Relaxed structures from a DFT study of Rh on C's site in Si2CN4 (Aea2)

They can include metastable forms and reference structures, such as a clean host or a free molecule. Learned potentials proposed many of the starting structures, and made any amorphous part.

A periodic cell (C11N48RhSi24, charge +3), relaxed in HSE06 with forces of up to 0.34 eV/Å left:
84
Lattice="10.9346 0 0 5.4673 -6.963 -7.2743 5.4673 6.963 -7.2743" pbc="T T T"
C 16.336 0.038 -14.328
Rh 10.52 -0.148 -13.594
N 19.845 -0.998 -12.349
C 19.24 0.057 -12.066
N 13.856 -1.17 -11.802
C 13.675 0.016 -11.839
N 18.773 1.117 -11.846
N 13.478 1.202 -11.818
Si 16.969 2.773 -9.754
Si 13.139 -4.171 -9.696
Si 7.686 -4.075 -9.727
Si 10.428 -2.817 -9.719
Si 15.847 -2.835 -9.701
Si 11.429 2.852 -9.721
Si 14.202 4.115 -9.701
Si 8.703 4.17 -9.712
N 10.738 -1.166 -9.513
C 10.938 0.018 -9.516
C 16.441 -0.041 -9.498
N 16.77 1.109 -9.549
N 11.134 1.2 -9.49
N 16.123 -1.193 -9.401
N 8.926 -3.178 -8.951
N 12.922 3.25 -8.961
N 15.658 3.545 -8.966
N 10.201 3.788 -8.954
N 11.646 -3.758 -8.944
N 17.109 -3.742 -8.935
N 14.371 -3.247 -8.933
N 7.477 3.231 -8.944
Si 11.458 -4.133 -7.268
Si 8.764 -2.796 -7.278
Si 14.166 -2.801 -7.279
Si 7.73 2.758 -7.295
Si 13.06 2.793 -7.304
Si 15.878 3.738 -7.296
Si 10.361 4.182 -7.281
Si 6.011 -3.971 -7.243
N 8.319 1.189 -7.18
N 13.632 -1.227 -7.065
C 8.307 -0.008 -7.113
C 13.511 -0.035 -7.118
N 13.367 1.152 -7.134
N 11.011 -5.733 -7.011
N 8.301 -1.203 -7.008
N 5.519 5.365 -6.998
N 10.726 5.813 -7.041
N 5.342 -5.478 -6.618
N 7.548 -3.782 -6.533
N 13.005 -3.847 -6.535
N 10.281 -3.111 -6.524
N 15.717 -2.992 -6.538
N 6.175 2.858 -6.514
N 11.595 3.229 -6.531
N 14.366 3.626 -6.535
N 8.845 3.824 -6.526
Si 7.667 -4.127 -4.854
Si 13.09 -4.131 -4.861
Si 10.391 -2.735 -4.854
Si 11.494 2.903 -4.856
Si 14.287 4.168 -4.916
Si 4.899 -2.791 -4.833
Si 6.038 2.723 -4.799
Si 8.725 4.156 -4.85
N 10.694 -1.086 -4.573
C 10.987 0.08 -4.582
N 11.294 1.243 -4.536
N 5.194 -1.189 -4.416
C 5.467 -0.026 -4.406
N 5.728 1.14 -4.313
N 6.148 -3.748 -4.125
N 11.607 -3.72 -4.118
N 3.407 -3.249 -4.1
N 8.883 -3.154 -4.111
N 7.532 3.177 -4.091
N 12.971 3.429 -4.091
N 4.815 3.749 -4.122
N 10.231 3.785 -4.097
C 2.71 0.042 -2.295
N 2.533 1.23 -2.321
N 2.886 -1.145 -2.235
C 8.283 -0.024 -2.161
N 7.988 1.139 -2.161
N 8.589 -1.186 -2.096

A periodic cell (C11N48RhSi24, charge +3, net moment 2 μB), relaxed in HSE06 with forces of up to 0.17 eV/Å left:
84
Lattice="10.9346 0 0 5.4673 -6.963 -7.2743 5.4673 6.963 -7.2743" pbc="T T T"
C 16.35 0.034 -14.322
Rh 10.54 -0.164 -13.424
N 19.849 -0.991 -12.311
C 19.228 0.067 -12.032
C 13.688 0.026 -11.857
N 13.87 -1.159 -11.825
N 18.786 1.135 -11.826
N 13.473 1.209 -11.842
Si 16.966 2.761 -9.755
Si 13.133 -4.168 -9.701
Si 7.691 -4.092 -9.72
Si 10.427 -2.816 -9.712
Si 15.844 -2.842 -9.702
Si 11.419 2.838 -9.72
Si 14.19 4.121 -9.702
Si 8.701 4.175 -9.711
N 10.743 -1.171 -9.511
C 16.449 -0.053 -9.491
C 10.926 0.015 -9.506
N 16.765 1.102 -9.536
N 11.097 1.201 -9.487
N 16.152 -1.209 -9.398
N 8.918 -3.169 -8.953
N 12.92 3.233 -8.968
N 15.654 3.548 -8.978
N 10.206 3.797 -8.959
N 11.638 -3.772 -8.947
N 17.097 -3.777 -8.941
N 14.363 -3.243 -8.939
N 7.481 3.218 -8.949
Si 11.451 -4.14 -7.273
Si 6.03 -3.949 -7.258
Si 8.764 -2.787 -7.286
Si 14.16 -2.808 -7.29
Si 7.739 2.779 -7.299
Si 13.049 2.782 -7.314
Si 15.847 3.738 -7.322
Si 10.372 4.19 -7.288
N 13.671 -1.223 -7.056
C 8.28 0 -7.088
C 13.542 -0.033 -7.111
N 8.264 1.198 -7.131
N 13.395 1.154 -7.123
N 11.017 -5.739 -7.001
N 8.302 -1.195 -7.004
N 5.437 5.414 -7.029
N 10.754 5.806 -7.031
N 5.474 -5.543 -6.558
N 7.542 -3.772 -6.528
N 12.999 -3.847 -6.54
N 10.274 -3.112 -6.531
N 15.705 -3.051 -6.539
N 6.184 2.963 -6.517
N 11.589 3.217 -6.534
N 14.353 3.642 -6.541
N 8.857 3.834 -6.529
Si 13.084 -4.105 -4.863
Si 10.387 -2.742 -4.859
Si 11.489 2.886 -4.858
Si 14.281 4.147 -4.904
Si 8.732 4.163 -4.85
Si 7.668 -4.119 -4.847
Si 4.897 -2.793 -4.837
Si 6.041 2.747 -4.802
N 10.712 -1.104 -4.567
C 10.984 0.066 -4.585
N 5.196 -1.182 -4.499
C 5.462 -0.017 -4.492
N 11.271 1.233 -4.542
N 5.724 1.148 -4.418
N 6.135 -3.764 -4.129
N 11.597 -3.734 -4.12
N 3.404 -3.237 -4.101
N 8.873 -3.136 -4.111
N 7.533 3.188 -4.094
N 12.97 3.408 -4.091
N 4.813 3.759 -4.121
N 10.236 3.782 -4.1
C 2.716 0.036 -2.294
N 2.548 1.223 -2.312
N 2.876 -1.152 -2.235
C 8.284 -0.022 -2.153
N 7.997 1.141 -2.169
N 8.591 -1.185 -2.064

A periodic cell (C11N48RhSi24, charge +2, net moment 1 μB), relaxed in HSE06:
84
Lattice="10.9346 0 0 5.4673 -6.963 -7.2743 5.4673 6.963 -7.2743" pbc="T T T"
C 16.36 0.027 -14.31
Rh 10.54 -0.155 -13.406
N 19.85 -0.99 -12.304
C 19.226 0.066 -12.03
C 13.668 0.021 -11.879
N 13.484 1.208 -11.874
N 13.816 -1.168 -11.847
N 18.78 1.134 -11.829
Si 13.151 -4.179 -9.694
Si 7.696 -4.098 -9.722
Si 10.437 -2.816 -9.706
Si 15.857 -2.839 -9.705
Si 11.412 2.841 -9.723
Si 16.954 2.758 -9.748
Si 14.178 4.133 -9.703
Si 8.694 4.175 -9.708
N 10.788 -1.176 -9.516
C 16.469 -0.058 -9.493
C 10.912 0.018 -9.518
N 16.724 1.109 -9.539
N 11.018 1.212 -9.506
N 16.238 -1.229 -9.401
N 11.639 -3.786 -8.951
N 8.912 -3.152 -8.957
N 7.485 3.203 -8.952
N 12.926 3.198 -8.977
N 15.659 3.584 -8.98
N 10.21 3.82 -8.963
N 17.093 -3.813 -8.944
N 14.364 -3.213 -8.945
Si 11.448 -4.145 -7.279
Si 6.028 -3.953 -7.26
Si 8.768 -2.786 -7.285
Si 14.154 -2.806 -7.296
Si 7.74 2.782 -7.302
Si 13.054 2.778 -7.32
Si 15.848 3.756 -7.327
Si 10.381 4.186 -7.288
C 8.279 0.002 -7.076
C 13.548 -0.034 -7.089
N 8.264 1.199 -7.11
N 13.418 1.155 -7.106
N 11.01 -5.743 -6.996
N 8.301 -1.195 -6.999
N 13.663 -1.225 -7.025
N 5.443 5.425 -7.003
N 10.781 5.798 -7.01
N 5.463 -5.536 -6.541
N 12.997 -3.852 -6.54
N 7.54 -3.766 -6.53
N 10.274 -3.118 -6.529
N 15.699 -3.056 -6.542
N 6.186 2.981 -6.518
N 11.595 3.207 -6.534
N 14.353 3.648 -6.539
N 8.863 3.834 -6.532
Si 13.076 -4.102 -4.86
Si 10.383 -2.735 -4.853
Si 11.482 2.878 -4.853
Si 14.278 4.144 -4.901
Si 7.673 -4.119 -4.843
Si 4.898 -2.796 -4.836
Si 6.046 2.749 -4.802
Si 8.728 4.166 -4.848
N 10.732 -1.106 -4.584
C 11.002 0.063 -4.592
N 5.172 -1.179 -4.506
C 5.444 -0.016 -4.509
N 11.284 1.231 -4.547
N 5.709 1.15 -4.449
N 6.135 -3.764 -4.13
N 11.593 -3.735 -4.116
N 3.405 -3.246 -4.099
N 8.868 -3.125 -4.111
N 7.54 3.173 -4.091
N 12.969 3.409 -4.091
N 4.815 3.763 -4.118
N 10.237 3.792 -4.104
C 2.725 0.037 -2.304
N 2.62 1.233 -2.325
N 2.825 -1.158 -2.246
N 8.051 1.153 -2.161
C 8.271 -0.024 -2.138
N 8.516 -1.198 -2.04

A periodic cell (C11N48RhSi24, charge -5), relaxed in HSE06 with forces of up to 0.11 eV/Å left:
84
Lattice="10.9346 0 0 5.4673 -6.963 -7.2743 5.4673 6.963 -7.2743" pbc="T T T"
C 16.39 0.003 -14.386
Rh 10.497 -0.072 -12.48
C 19.627 0.125 -11.967
N 18.696 1.015 -11.861
N 19.588 -1.181 -11.849
N 14.002 -1.177 -11.747
C 13.829 0.017 -11.73
N 13.75 1.208 -11.642
C 10.826 0.091 -10.374
Si 10.42 -2.676 -9.811
N 10.821 -1.1 -9.767
Si 14.131 4.083 -9.771
Si 7.696 -4.126 -9.663
Si 13.098 -4.143 -9.712
Si 11.4 2.749 -9.748
Si 16.847 2.809 -9.673
Si 8.69 4.109 -9.717
Si 15.902 -2.916 -9.639
N 11.047 1.157 -9.623
N 16.335 -1.271 -9.416
C 16.443 -0.067 -9.43
N 16.551 1.128 -9.372
N 11.613 -3.711 -8.964
N 8.907 -3.113 -8.969
N 15.632 3.772 -8.955
N 17.073 -3.946 -8.881
N 14.35 -3.22 -8.95
N 7.446 3.206 -8.948
N 12.906 3.181 -8.94
N 10.186 3.763 -8.931
Si 11.448 -4.119 -7.31
Si 14.158 -2.864 -7.271
Si 8.8 -2.702 -7.305
Si 13.108 2.808 -7.288
Si 7.615 2.907 -7.264
Si 10.386 4.136 -7.277
Si 15.832 4.403 -7.269
N 11.001 -5.765 -7.16
Si 6.061 -4.214 -7.104
N 13.688 -1.241 -7.083
N 8.642 -1.019 -7.123
C 13.551 -0.048 -7.09
C 8.369 0.141 -7.098
N 16.152 5.966 -7.054
N 13.424 1.141 -7.032
N 8.108 1.308 -7.006
N 10.828 5.769 -7.046
N 7.539 -3.49 -6.551
N 6.103 3.179 -6.554
N 12.959 -3.856 -6.525
N 10.271 -3.163 -6.522
N 15.67 -3.151 -6.545
N 11.581 3.155 -6.503
N 14.318 3.716 -6.529
N 8.863 3.862 -6.507
N 6.205 -5.451 -5.978
Si 7.381 -4.399 -5.045
Si 5.995 2.785 -4.903
Si 14.232 4.166 -4.873
Si 13.086 -4.316 -4.832
Si 10.316 -2.9 -4.814
Si 4.86 -2.833 -4.849
Si 11.477 2.788 -4.824
Si 8.741 4.163 -4.814
N 4.967 -1.129 -4.657
C 5.427 -0.022 -4.689
N 5.884 1.088 -4.686
N 10.747 -1.233 -4.585
C 10.951 -0.056 -4.608
N 11.166 1.132 -4.59
N 11.573 -3.839 -4.085
N 3.355 -3.261 -4.104
N 8.809 -3.239 -4.146
N 7.497 3.205 -4.112
N 12.95 3.224 -4.062
N 4.718 3.537 -4.093
N 10.23 3.695 -4.052
N 6.164 -3.56 -4.048
N 8.239 -1.208 -2.298
C 8.128 -0.021 -2.256
N 2.879 -1.193 -2.238
C 2.767 0.001 -2.232
N 2.697 1.201 -2.214
N 7.988 1.18 -2.197

A periodic cell (C11N48RhSi24, charge -1), relaxed in HSE06 with forces of up to 0.16 eV/Å left:
84
Lattice="10.9346 0 0 5.4673 -6.963 -7.2743 5.4673 6.963 -7.2743" pbc="T T T"
C 16.378 0.008 -14.347
Rh 10.276 -0.017 -13.328
N 19.639 -1.159 -12.223
C 19.507 0.111 -12.246
C 13.689 0.062 -11.882
N 13.505 1.246 -11.871
N 13.89 -1.121 -11.833
N 18.762 1.03 -11.803
Si 7.676 -4.122 -9.692
Si 13.163 -4.134 -9.696
Si 10.423 -2.835 -9.725
Si 15.882 -2.819 -9.689
Si 11.433 2.846 -9.728
Si 16.923 2.795 -9.702
Si 8.693 4.135 -9.715
Si 14.192 4.146 -9.684
C 10.916 0.008 -9.574
N 11.063 1.2 -9.552
N 10.773 -1.184 -9.547
N 16.277 -1.199 -9.459
C 16.422 -0.01 -9.462
N 16.555 1.177 -9.395
N 12.94 3.191 -8.96
N 11.653 -3.764 -8.94
N 17.101 -3.772 -8.924
N 8.919 -3.181 -8.943
N 14.373 -3.176 -8.934
N 7.491 3.178 -8.941
N 15.684 3.717 -8.944
N 10.208 3.785 -8.947
Si 11.481 -4.151 -7.271
Si 8.779 -2.79 -7.276
Si 14.16 -2.819 -7.26
Si 7.698 2.807 -7.275
Si 13.072 2.765 -7.299
Si 10.381 4.162 -7.276
Si 5.977 -4.009 -7.219
Si 15.864 3.966 -7.245
N 11.004 -5.761 -7.077
C 13.448 -0.076 -7.106
C 8.349 0.038 -7.081
N 13.316 1.109 -7.139
N 8.286 1.234 -7.072
N 13.541 -1.268 -7.031
N 8.436 -1.155 -7.04
N 10.803 5.778 -7.033
N 5.442 5.513 -6.878
N 5.461 -5.468 -6.581
N 13.013 -3.886 -6.523
N 7.529 -3.688 -6.521
N 10.284 -3.159 -6.513
N 15.718 -2.927 -6.539
N 6.161 2.961 -6.526
N 11.587 3.182 -6.521
N 14.351 3.567 -6.519
N 8.859 3.849 -6.522
Si 7.657 -4.087 -4.856
Si 14.24 4.133 -4.899
Si 13.127 -4.283 -4.837
Si 4.878 -2.77 -4.83
Si 10.423 -2.805 -4.831
Si 6.042 2.756 -4.826
Si 11.469 2.851 -4.836
Si 8.731 4.204 -4.843
N 10.789 -1.165 -4.583
C 10.976 0.019 -4.594
N 11.168 1.205 -4.559
C 5.46 -0.01 -4.468
N 5.072 -1.141 -4.418
N 5.849 1.122 -4.449
N 11.619 -3.799 -4.096
N 6.16 -3.672 -4.1
N 3.403 -3.272 -4.097
N 8.893 -3.142 -4.095
N 7.526 3.235 -4.087
N 12.963 3.281 -4.079
N 4.778 3.668 -4.094
N 10.234 3.791 -4.091
N 2.838 -1.191 -2.226
C 2.706 0.001 -2.245
C 8.23 0.008 -2.184
N 2.586 1.197 -2.237
N 8.081 1.198 -2.198
N 8.37 -1.183 -2.134

A periodic cell (C11N48RhSi24, charge -1), relaxed in HSE06 with forces of up to 0.25 eV/Å left:
84
Lattice="10.9346 0 0 5.4673 -6.963 -7.2743 5.4673 6.963 -7.2743" pbc="T T T"
C 16.376 0.007 -14.346
Rh 10.199 -0.004 -13.325
N 19.658 -1.15 -12.179
C 19.47 0.116 -12.223
C 13.682 0.057 -11.888
N 13.499 1.241 -11.877
N 13.883 -1.125 -11.836
N 18.72 1.03 -11.777
Si 7.68 -4.124 -9.696
Si 13.165 -4.135 -9.694
Si 10.426 -2.837 -9.723
Si 15.883 -2.816 -9.689
Si 11.435 2.841 -9.726
Si 16.923 2.799 -9.699
Si 8.696 4.132 -9.716
Si 14.193 4.146 -9.682
C 10.921 0.004 -9.566
N 10.777 -1.187 -9.539
N 16.266 -1.194 -9.453
C 16.417 -0.006 -9.458
N 11.067 1.196 -9.545
N 16.556 1.18 -9.393
N 12.943 3.189 -8.96
N 11.655 -3.765 -8.938
N 17.107 -3.766 -8.932
N 8.921 -3.183 -8.944
N 14.376 -3.178 -8.932
N 7.492 3.182 -8.938
N 15.687 3.724 -8.944
N 10.211 3.783 -8.948
Si 11.483 -4.152 -7.269
Si 8.781 -2.792 -7.277
Si 14.167 -2.821 -7.257
Si 7.696 2.808 -7.273
Si 13.08 2.772 -7.296
Si 10.383 4.159 -7.277
Si 5.985 -4.011 -7.229
Si 15.871 3.984 -7.247
N 11.009 -5.762 -7.074
C 13.467 -0.069 -7.098
C 8.343 0.035 -7.08
N 13.328 1.116 -7.129
N 8.272 1.23 -7.069
N 13.569 -1.261 -7.025
N 8.438 -1.157 -7.042
N 10.796 5.778 -7.034
N 5.465 5.532 -6.893
N 5.437 -5.494 -6.681
N 13.012 -3.88 -6.519
N 7.533 -3.695 -6.521
N 10.285 -3.159 -6.513
N 15.725 -2.936 -6.54
N 6.159 2.968 -6.523
N 11.591 3.183 -6.521
N 14.355 3.587 -6.518
N 8.863 3.844 -6.521
Si 7.663 -4.088 -4.856
Si 14.242 4.136 -4.892
Si 13.122 -4.281 -4.833
Si 4.883 -2.781 -4.834
Si 10.423 -2.801 -4.832
Si 6.043 2.753 -4.827
Si 11.47 2.854 -4.837
Si 8.73 4.2 -4.843
N 10.783 -1.161 -4.584
C 10.971 0.023 -4.596
N 11.163 1.208 -4.563
C 5.462 -0.017 -4.474
N 5.841 1.118 -4.454
N 5.084 -1.152 -4.426
N 11.62 -3.788 -4.093
N 6.16 -3.691 -4.104
N 3.406 -3.277 -4.097
N 8.894 -3.141 -4.094
N 7.528 3.227 -4.087
N 12.966 3.278 -4.081
N 4.781 3.668 -4.094
N 10.236 3.795 -4.092
N 2.848 -1.192 -2.232
C 2.71 0 -2.247
C 8.228 0.006 -2.183
N 2.586 1.195 -2.237
N 8.076 1.196 -2.196
N 8.371 -1.184 -2.135

A periodic cell (C11N48RhSi24, charge +1, net moment 2 μB), relaxed in HSE06 with forces of up to 0.16 eV/Å left:
84
Lattice="10.9346 0 0 5.4673 -6.963 -7.2743 5.4673 6.963 -7.2743" pbc="T T T"
C 16.36 0.021 -14.319
Rh 10.494 -0.114 -13.327
N 19.787 -1.033 -12.218
C 19.199 0.04 -12.002
C 13.688 0.038 -11.875
N 13.547 1.231 -11.859
N 13.82 -1.154 -11.837
N 18.78 1.132 -11.828
Si 13.145 -4.168 -9.701
Si 7.69 -4.095 -9.721
Si 10.43 -2.827 -9.716
Si 15.86 -2.828 -9.701
Si 11.417 2.832 -9.722
Si 16.935 2.79 -9.73
Si 14.175 4.137 -9.69
Si 8.694 4.171 -9.711
N 10.808 -1.189 -9.528
C 10.918 0.006 -9.524
C 16.439 -0.032 -9.487
N 16.663 1.143 -9.518
N 11.014 1.201 -9.503
N 16.234 -1.21 -9.411
N 11.633 -3.788 -8.95
N 17.098 -3.79 -8.955
N 8.91 -3.146 -8.956
N 7.483 3.207 -8.951
N 12.931 3.179 -8.971
N 15.668 3.652 -8.964
N 10.21 3.811 -8.963
N 14.357 -3.203 -8.949
Si 11.442 -4.144 -7.278
Si 6.017 -4.031 -7.267
Si 8.757 -2.777 -7.283
Si 14.164 -2.825 -7.288
Si 7.715 2.801 -7.293
Si 13.072 2.775 -7.308
Si 15.862 3.875 -7.299
Si 10.381 4.175 -7.287
C 8.296 0.025 -7.082
C 13.563 -0.044 -7.078
N 13.433 1.146 -7.095
N 8.266 1.222 -7.106
N 10.991 -5.747 -7.007
N 8.339 -1.17 -7.013
N 13.68 -1.236 -7.012
N 5.519 5.472 -6.952
N 10.801 5.789 -7.02
N 5.703 -5.666 -6.758
N 12.983 -3.851 -6.536
N 7.531 -3.733 -6.529
N 10.267 -3.121 -6.528
N 15.695 -3.11 -6.541
N 6.164 2.971 -6.532
N 11.591 3.191 -6.536
N 14.344 3.668 -6.541
N 8.86 3.844 -6.53
Si 7.673 -4.111 -4.853
Si 13.075 -4.117 -4.856
Si 4.902 -2.821 -4.851
Si 10.376 -2.744 -4.85
Si 11.472 2.876 -4.852
Si 14.266 4.138 -4.899
Si 6.035 2.739 -4.827
Si 8.718 4.18 -4.847
N 10.729 -1.113 -4.583
C 10.985 0.059 -4.589
N 5.183 -1.198 -4.531
C 5.457 -0.034 -4.528
N 5.726 1.13 -4.462
N 11.256 1.228 -4.544
N 6.138 -3.776 -4.124
N 11.59 -3.736 -4.112
N 3.404 -3.248 -4.1
N 8.863 -3.116 -4.102
N 7.526 3.182 -4.099
N 12.959 3.388 -4.094
N 4.8 3.728 -4.116
N 10.23 3.798 -4.105
N 2.838 -1.156 -2.255
C 2.733 0.039 -2.302
N 2.637 1.236 -2.323
N 8.044 1.164 -2.178
N 8.438 -1.198 -2.052
C 8.236 -0.018 -2.147

A periodic cell (C11N48RhSi24, charge +1), relaxed in HSE06 with forces of up to 0.25 eV/Å left:
84
Lattice="10.9346 0 0 5.4673 -6.963 -7.2743 5.4673 6.963 -7.2743" pbc="T T T"
C 16.372 0.021 -14.322
Rh 10.4 -0.078 -13.5
N 19.764 -1.05 -12.207
C 19.2 0.03 -11.986
C 13.672 0.027 -11.886
N 13.513 1.217 -11.885
N 13.821 -1.161 -11.84
N 18.804 1.134 -11.83
Si 13.156 -4.165 -9.701
Si 7.693 -4.097 -9.716
Si 10.442 -2.829 -9.719
Si 15.86 -2.815 -9.705
Si 11.425 2.831 -9.725
Si 16.946 2.796 -9.726
Si 14.184 4.141 -9.689
Si 8.703 4.169 -9.708
N 10.806 -1.188 -9.526
C 10.923 0.005 -9.528
C 16.431 -0.02 -9.495
N 11.027 1.201 -9.505
N 16.667 1.152 -9.524
N 16.215 -1.194 -9.421
N 17.108 -3.758 -8.954
N 8.924 -3.159 -8.958
N 12.937 3.186 -8.97
N 15.681 3.666 -8.955
N 10.22 3.81 -8.96
N 11.645 -3.786 -8.945
N 14.366 -3.2 -8.943
N 7.496 3.2 -8.947
Si 11.462 -4.145 -7.273
Si 6.016 -3.979 -7.267
Si 8.768 -2.794 -7.286
Si 14.175 -2.81 -7.283
Si 7.721 2.78 -7.291
Si 13.068 2.776 -7.307
Si 15.877 3.841 -7.285
Si 10.381 4.177 -7.284
C 8.315 0.01 -7.086
C 13.532 -0.044 -7.086
N 13.388 1.143 -7.101
N 8.281 1.206 -7.106
N 11.021 -5.749 -7.009
N 8.365 -1.184 -7.022
N 13.659 -1.233 -7.023
N 10.796 5.791 -7.023
N 5.457 -5.589 -6.912
N 5.509 5.424 -6.837
N 13.004 -3.849 -6.533
N 7.536 -3.742 -6.528
N 10.274 -3.136 -6.527
N 15.716 -3.034 -6.535
N 6.168 2.914 -6.527
N 11.594 3.201 -6.534
N 14.354 3.646 -6.537
N 8.86 3.834 -6.533
Si 7.676 -4.117 -4.851
Si 13.088 -4.119 -4.853
Si 10.389 -2.752 -4.852
Si 11.476 2.874 -4.852
Si 14.271 4.13 -4.897
Si 8.725 4.177 -4.851
Si 4.907 -2.798 -4.838
Si 6.044 2.732 -4.814
N 10.733 -1.119 -4.589
C 10.979 0.056 -4.594
N 5.195 -1.191 -4.47
C 5.463 -0.026 -4.473
N 11.237 1.229 -4.548
N 5.727 1.138 -4.404
N 6.139 -3.777 -4.131
N 11.603 -3.736 -4.106
N 3.41 -3.242 -4.098
N 8.877 -3.13 -4.1
N 7.538 3.181 -4.1
N 12.968 3.368 -4.092
N 4.805 3.725 -4.116
N 10.238 3.804 -4.106
C 2.721 0.032 -2.287
N 2.605 1.227 -2.301
N 2.84 -1.162 -2.24
C 8.252 -0.012 -2.151
N 8.061 1.17 -2.176
N 8.453 -1.193 -2.06

A periodic cell (C11N48RhSi24, net moment 3 μB), relaxed in HSE06 with forces of up to 0.23 eV/Å left:
84
Lattice="10.9346 0 0 5.4673 -6.963 -7.2743 5.4673 6.963 -7.2743" pbc="T T T"
C 16.384 0.01 -14.331
Rh 10.205 0.015 -13.419
N 19.618 -1.133 -12.154
C 19.146 -0.02 -11.961
C 13.682 0.049 -11.893
N 13.525 1.237 -11.884
N 13.852 -1.138 -11.837
N 18.8 1.112 -11.811
Si 13.162 -4.156 -9.706
Si 7.685 -4.112 -9.698
Si 10.439 -2.839 -9.719
Si 15.876 -2.814 -9.695
Si 11.438 2.828 -9.723
Si 16.929 2.817 -9.701
Si 14.184 4.135 -9.687
Si 8.714 4.159 -9.712
C 10.929 -0.002 -9.553
N 10.808 -1.196 -9.548
C 16.417 -0.004 -9.472
N 11.037 1.193 -9.526
N 16.627 1.174 -9.472
N 16.219 -1.184 -9.427
N 8.923 -3.16 -8.958
N 7.499 3.206 -8.952
N 12.95 3.163 -8.965
N 10.226 3.795 -8.956
N 11.651 -3.789 -8.945
N 17.114 -3.749 -8.95
N 14.372 -3.197 -8.945
N 15.68 3.711 -8.947
Si 6.02 -4.072 -7.261
Si 11.462 -4.149 -7.274
Si 8.77 -2.776 -7.287
Si 14.183 -2.839 -7.276
Si 7.711 2.825 -7.286
Si 13.091 2.763 -7.299
Si 15.889 4.003 -7.265
Si 10.399 4.161 -7.282
N 8.409 -1.146 -7.05
C 13.528 -0.071 -7.077
C 8.33 0.048 -7.091
N 13.389 1.117 -7.091
N 8.27 1.244 -7.089
N 11.015 -5.758 -7.023
N 13.642 -1.263 -7.015
N 5.478 5.574 -6.969
N 10.826 5.778 -7.035
N 5.702 -5.672 -6.896
N 13.005 -3.878 -6.529
N 7.537 -3.692 -6.523
N 10.279 -3.136 -6.523
N 15.719 -3.07 -6.54
N 6.172 3 -6.534
N 11.602 3.176 -6.527
N 14.36 3.636 -6.535
N 8.875 3.855 -6.529
Si 7.674 -4.099 -4.864
Si 4.912 -2.806 -4.851
Si 14.248 4.083 -4.893
Si 13.098 -4.157 -4.845
Si 10.4 -2.775 -4.843
Si 6.047 2.755 -4.841
Si 11.463 2.858 -4.843
Si 8.729 4.198 -4.849
N 10.761 -1.144 -4.582
C 10.964 0.037 -4.589
N 5.14 -1.175 -4.498
C 5.473 -0.025 -4.525
N 5.803 1.125 -4.488
N 11.174 1.218 -4.548
N 11.61 -3.76 -4.099
N 6.156 -3.745 -4.113
N 3.417 -3.258 -4.1
N 8.886 -3.134 -4.098
N 7.534 3.205 -4.099
N 12.964 3.292 -4.087
N 4.793 3.699 -4.108
N 10.242 3.816 -4.102
N 2.871 -1.169 -2.254
C 2.733 0.023 -2.263
N 2.613 1.217 -2.254
C 8.221 -0.012 -2.175
N 8.069 1.177 -2.192
N 8.363 -1.202 -2.109

A periodic cell (C11N48RhSi24, charge +3), relaxed in DD-RSH-CAM with forces of up to 0.18 eV/Å left:
84
Lattice="10.9346 0 0 5.4673 -6.963 -7.2743 5.4673 6.963 -7.2743" pbc="T T T"
C 16.362 0.025 -14.354
Rh 10.499 -0.128 -13.622
N 19.809 -1.015 -12.331
C 19.243 0.055 -12.071
C 13.675 0.021 -11.876
N 18.813 1.129 -11.875
N 13.436 1.192 -11.865
N 13.899 -1.151 -11.838
Si 13.144 -4.162 -9.688
Si 7.683 -4.086 -9.708
Si 10.427 -2.819 -9.711
Si 15.851 -2.83 -9.693
Si 11.432 2.849 -9.71
Si 16.967 2.776 -9.733
Si 14.203 4.11 -9.688
Si 8.705 4.167 -9.698
N 10.71 -1.158 -9.525
C 10.933 0.015 -9.534
C 16.432 -0.034 -9.512
N 16.758 1.111 -9.546
N 11.154 1.187 -9.52
N 16.114 -1.18 -9.439
N 11.656 -3.741 -8.93
N 17.118 -3.713 -8.92
N 14.381 -3.254 -8.919
N 8.936 -3.204 -8.936
N 7.475 3.238 -8.929
N 12.919 3.253 -8.942
N 15.657 3.552 -8.945
N 10.195 3.763 -8.937
Si 11.471 -4.138 -7.26
Si 8.772 -2.802 -7.27
Si 14.172 -2.793 -7.27
Si 7.722 2.765 -7.282
Si 13.053 2.791 -7.29
Si 15.865 3.744 -7.274
Si 10.366 4.173 -7.271
Si 6.006 -3.949 -7.23
N 8.265 1.183 -7.175
N 13.675 -1.205 -7.1
C 8.317 -0.004 -7.123
C 13.511 -0.027 -7.138
N 13.325 1.146 -7.145
N 10.71 5.812 -7.066
N 11.081 -5.76 -7.047
N 8.377 -1.191 -7.037
N 5.457 5.379 -6.979
N 5.357 -5.464 -6.628
N 12.996 -3.806 -6.516
N 7.533 -3.734 -6.513
N 10.269 -3.161 -6.507
N 15.707 -2.994 -6.517
N 6.181 2.898 -6.501
N 11.6 3.241 -6.508
N 14.36 3.598 -6.513
N 8.863 3.8 -6.509
Si 13.105 -4.125 -4.85
Si 14.28 4.155 -4.901
Si 7.658 -4.119 -4.848
Si 4.899 -2.778 -4.821
Si 10.397 -2.766 -4.846
Si 6.041 2.739 -4.795
Si 11.493 2.883 -4.841
Si 8.733 4.157 -4.841
N 10.694 -1.108 -4.597
C 10.977 0.054 -4.61
N 11.271 1.213 -4.572
N 5.182 -1.165 -4.443
C 5.474 -0.014 -4.438
N 5.758 1.14 -4.354
N 6.155 -3.717 -4.101
N 11.622 -3.723 -4.097
N 3.413 -3.238 -4.083
N 8.896 -3.188 -4.09
N 7.524 3.208 -4.074
N 12.974 3.393 -4.078
N 4.805 3.734 -4.105
N 10.228 3.761 -4.082
C 2.709 0.036 -2.278
N 2.499 1.213 -2.29
N 2.915 -1.139 -2.231
C 8.268 -0.022 -2.195
N 7.981 1.136 -2.192
N 8.566 -1.181 -2.142
